Calculated properties

At the PBE level, Ta5Ge3 (I4/mcm) shows a V/N of 16.8 Å³ per atom.
At the DD-RSH-CAM with spin-orbit coupling level, filled skutterudite CeFe4P12 (Im-3) (on the r2SCAN structure) shows a calculated smallest direct gap of 1.28 eV. In the lab, CeFe4P12 (Im-3) shows a band gap of 0.13 eV (filled skutterudite, single crystal, fit to activated behaviour).